DFT-r2SCAN gives triclinic CaAl2Si6O16 (P1) an ion-clamped dielectric constant of 2.31, an ε0 − ε∞ of 2.47, a refraction index of 1.52, a Δn of 0.021, a sub-gap reflectivity R of 0.042 and an αel of 25.5 Å³ per formula unit.
DFT-r2SCAN predicts that tetragonal CdAu2F8 (P4/mcc) has an ion-clamped dielectric constant of 2.68, an ε0 − ε∞ of 2.03, a refraction index of 1.64, a Δn of 0.075, a sub-gap reflectivity R of 0.058 and an αel of 14.6 Å³ per formula unit.
DFT-r2SCAN predicts that monoclinic MoMn2P12 (C2/c) has an ion-clamped dielectric constant of 19.6, an ε0 − ε∞ of 6.51, a refraction index of 4.42, a Δn of 0.108, a sub-gap reflectivity R of 0.399 and an αel of 44.6 Å³ per formula unit.
DFT-HSE06 gives orthorhombic Zn2NI (Pnma) an ion-clamped dielectric constant of 5.57, a refraction index of 2.36, a Δn of 0.074, a sub-gap reflectivity R of 0.164 and an αel of 11.4 Å³ per formula unit.
r²SCAN and r²SCAN+rVV10 predicts that BaMgSnTe3 (P21/m) has an ion-clamped dielectric constant of 7.75, an ε0 − ε∞ of 12.3, a refraction index of 2.78, a Δn of 0.429, a sub-gap reflectivity R of 0.222 and an αel of 36.5 Å³ per formula unit.
DFT-HSE06 predicts that cubic GaAl3N4 (P-43m) has an ion-clamped dielectric constant of 4.43, a refraction index of 2.10, a Δn of 0.000, a sub-gap reflectivity R of 0.127 and an αel of 10.9 Å³ per formula unit.
DFT-HSE06 predicts that cubic BaSrAuAs (F-43m) has an ion-clamped dielectric constant of 16.2, a refraction index of 4.02, a Δn of 0.000, a sub-gap reflectivity R of 0.362 and an αel of 23.2 Å³ per formula unit.
DFT-HSE06 predicts that cubic LiGaSi (F-43m) has an ion-clamped dielectric constant of 16.5, a refraction index of 4.06, a Δn of 0.000, a sub-gap reflectivity R of 0.366 and an αel of 9.90 Å³ per formula unit.
Experiment gives CsMnCl3 (R-3m) a refractive index of 1.6971 (I, at 579.1 nm, in the basal plane). DFT-HSE06 predicts that rhombohedral CsMnCl3 (cesium manganese chloride) (R-3m) has an ion-clamped dielectric constant of 2.96, a refraction index of 1.72, a Δn of 0.033, a sub-gap reflectivity R of 0.070 and an αel of 13.0 Å³ per formula unit.
DFT-r2SCAN predicts that rhombohedral K3MnCrO8 (R3m) has an ion-clamped dielectric constant of 3.05, an ε0 − ε∞ of 4.49, a refraction index of 1.75, a Δn of 0.143, a sub-gap reflectivity R of 0.074 and an αel of 19.6 Å³ per formula unit.
r²SCAN+U and PBEsol+U gives orthorhombic Ba2CoO4 (Pnma) an ion-clamped dielectric constant of 5.15, an ε0 − ε∞ of 14.2, a refraction index of 2.27, a Δn of 0.153, a sub-gap reflectivity R of 0.151 and an αel of 16.3 Å³ per formula unit.
DFT-r2SCAN predicts that monoclinic LiSr2SiO4F (P2_1/m) has an ion-clamped dielectric constant of 2.89, an ε0 − ε∞ of 11.9, a refraction index of 1.70, a Δn of 0.035, a sub-gap reflectivity R of 0.067 and an αel of 10.4 Å³ per formula unit.
DFT-HSE06 gives Ba6PdSe5 (C2/m) an ion-clamped dielectric constant of 5.39, a refraction index of 2.32, a Δn of 0.003, a sub-gap reflectivity R of 0.158 and an αel of 60.7 Å³ per formula unit.
r²SCAN+U and HSE06 gives rhombohedral Sc2TiVO6 (R3) an ion-clamped dielectric constant of 5.57, an ε0 − ε∞ of 13.9, a refraction index of 2.36, a Δn of 0.027, a sub-gap reflectivity R of 0.164 and an αel of 15.9 Å³ per formula unit.
DFT-r2SCAN predicts that orthorhombic KCuHfS3 (Cmcm) has an ion-clamped dielectric constant of 6.53, an ε0 − ε∞ of 20.9, a refraction index of 2.56, a Δn of 0.748, a sub-gap reflectivity R of 0.191 and an αel of 19.8 Å³ per formula unit.
DFT-HSE06 predicts that tetragonal AuCl (gold(I) chloride) (I4_1/amd) has an ion-clamped dielectric constant of 4.86, a refraction index of 2.20, a Δn of 0.025, a sub-gap reflectivity R of 0.141 and an αel of 6.52 Å³ per formula unit.
DFT-HSE06 gives orthorhombic Mn2O(PO4) (Pnma) an ion-clamped dielectric constant of 3.71, a refraction index of 1.93, a Δn of 0.226, a sub-gap reflectivity R of 0.100 and an αel of 10.7 Å³ per formula unit.
r²SCAN and HSE06 predicts that triclinic Li6Zr6HCl18 (P1) has an ion-clamped dielectric constant of 3.84, an ε0 − ε∞ of 5.55, a refraction index of 1.96, a Δn of 0.051, a sub-gap reflectivity R of 0.105 and an αel of 76.5 Å³ per formula unit.
r²SCAN and HSE06 predicts that triclinic CuB2S4O16 (P-1) has an ion-clamped dielectric constant of 2.45, an ε0 − ε∞ of 2.36, a refraction index of 1.57, a Δn of 0.070, a sub-gap reflectivity R of 0.049 and an αel of 21.3 Å³ per formula unit.
r²SCAN+U and HSE06 gives TaMo2O6 (P42nm) (remark: has imaginary modes) an ion-clamped dielectric constant of 7.76, a refraction index of 2.79, a Δn of 0.105, a sub-gap reflectivity R of 0.222, an αel of 17.6 Å³ per formula unit and a highest longitudinal-optic (LO) polar mode frequency of 797 cm⁻¹.
r²SCAN and r²SCAN+rVV10 gives BiS2 (P21) an ion-clamped dielectric constant of 12.1, an ε0 − ε∞ of 37.8, a refraction index of 3.47, a Δn of 0.239, a sub-gap reflectivity R of 0.306 and an αel of 13.5 Å³ per formula unit.
r²SCAN+U and HSE06 predicts that monoclinic Sr2Ti6O13 (C2/m) has an ion-clamped dielectric constant of 6.19, an ε0 − ε∞ of 33.5, a refraction index of 2.49, a Δn of 0.637, a sub-gap reflectivity R of 0.182 and an αel of 39.4 Å³ per formula unit.
DFT-r2SCAN predicts that orthorhombic Cu2ZnGeSe2S2 (Pmn2_1) has an ion-clamped dielectric constant of 8.70, an ε0 − ε∞ of 2.19, a refraction index of 2.95, a Δn of 0.081, a sub-gap reflectivity R of 0.244 and an αel of 27.6 Å³ per formula unit.
Experimentally, BiI3 (R-3) has an electronic permittivity of 7.1 (in the basal plane), a refractive index of 3.13 (single crystal, at 1000 nm) and a size of the birefringence of 0.22 (single crystal, at 1200 nm, 295 K, uniaxial negative). DFT-HSE06 gives trigonal BiI3 (bismuth triiodide) (P-31m) an ion-clamped dielectric constant of 5.98, a refraction index of 2.45, a Δn of 0.334, a sub-gap reflectivity R of 0.176 and an αel of 25.6 Å³ per formula unit.